Computed values

Ga3AlN4 in Pm was studied in HSE06, where its theoretical least direct gap equals 3.72 eV. In experiments on Ga3AlN4 (alloy, P63mc), the band gap is 3.95 eV (film, 106 nm, 300 K, spectroscopic ellipsometry).

Within DD-RSH-CAM with spin-orbit coupling, monoclinic Mg3TeSe2 in Cc is found to have a theoretical excess of the least direct gap over the band gap by DD-RSH-CAM of 0.00 eV.

Within r2SCAN, rhombohedral Al2C3N6 in R-3c is found to have an electronic permittivity by r2SCAN of 3.59.

RhSbAs in P21 (no spin) was studied in r2SCAN, where its volume equals 20 Å³/atom.

orthorhombic InZnAgTe3 in C2221 (temperature: 300) was studied in Boltzmann equation in r2SCAN+rVV10, where its mean lattice thermal conductivity at 300 K by the Boltzmann equation in r2SCAN equals 2.08 W/(m K), its lattice thermal conductivity in its worst direction at 300 K by the Boltzmann equation in r2SCAN equals 1.59 W/(m K), its ratio of the best direction's lattice thermal conductivity to the worst's at 300 K by the Boltzmann equation in r2SCAN equals 1.46, its mean width of the phonons, as a share of their frequency, at 300 K by the Boltzmann equation in r2SCAN equals 2.52 % and its share of the lattice thermal conductivity that is tunnelling between modes at 300 K by the Boltzmann equation in r2SCAN equals 5.02 %.

orthorhombic Tl5Pd6Ba3 in Immm was studied in Eliashberg theory (on r2SCAN's linear response, with PBEsol's spin-orbit correction), where its Sommerfeld coefficient γ in r2SCAN, with any correction for spin-orbit coupling equals 23.68 mJ/(mol K²), its superconducting temperature by anisotropic Eliashberg theory in r2SCAN, with any correction for spin-orbit coupling equals 0.6 K, its electron-phonon coupling λ equals 0.51, its superconducting temperature by isotropic Eliashberg theory equals 0.5 K, its London penetration depth without defects in r2SCAN, with any correction for spin-orbit coupling equals 80 nm and its coherence length without defects in r2SCAN, with any correction for spin-orbit coupling equals 738 nm.

orthorhombic AlTb2Ge3 in Pnma was studied in r2SCAN, with independent particles, where its film's extinction coefficient k at 193 nm equals 2.38 and its film's refractive index n at 193 nm equals 1.20.

Ti3Sn2O10 in Cmm2 was studied in HSE06 with independent particles, where its Abbe number on HSE06's bands equals 22.4, its electronic permittivity by independent particles on HSE06's bands equals 4.65 and its absorption coefficient at 193 nm on HSE06's bands equals 67.48 per μm.

orthorhombic Ni2Sc3Si3 in Cmcm was studied in r2SCAN, where its shear modulus equals 82 GPa and its Young's modulus equals 203 GPa.

Within r2SCAN, orthorhombic In5Ag2Sr in Immm is found to have a magnetic moment of 0.0 μB/atom.

Cu2CdSnTe3S in Cm was studied in r2SCAN+rVV10, where its lattice thermal conductivity along a at 300 K by the Boltzmann equation in r2SCAN equals 4.41 W/(m K), its lattice thermal conductivity along b at 300 K by the Boltzmann equation in r2SCAN equals 4.07 W/(m K), its lattice thermal conductivity along c at 300 K by the Boltzmann equation in r2SCAN equals 3.67 W/(m K), its free path beyond which half of the heat is carried at 300 K by the Boltzmann equation in r2SCAN equals 91.1 nm, its mean lattice thermal conductivity with one isotope of each element at 300 K by the Boltzmann equation in r2SCAN equals 3.97 W/(m K) and its share of the heat-carrying phonons' scattering that is by four-phonon collisions at 300 K by the Boltzmann equation in r2SCAN equals 16.6 %.

tetragonal AuMgCuSiTe4(110) in I-4 was studied in r2SCAN+rVV10, where its surface energy equals 0.5 J/m2.

Within strained cells' levels (r2SCAN, without spin-orbit coupling), orthorhombic ordered Mg0.8Zn0.2Se in Cmc21 (temperature: 900, bands: hse06, carriers: holes, doping: 19) is found to have a holes' deformation potential of 2.1 eV.

Within vdW-DF-cx, Sr2N in R-3m is found to have a formation energy of -0.7 eV/atom.

monoclinic AlScCaSiO6 in P21/c was studied in r2SCAN, where its magnetic moment equals 0.0 μB/atom.

Within r2SCAN+rVV10, tetragonal CdBeGe2P4(100) in I-4 is found to have an ionization potential of 5.3 eV.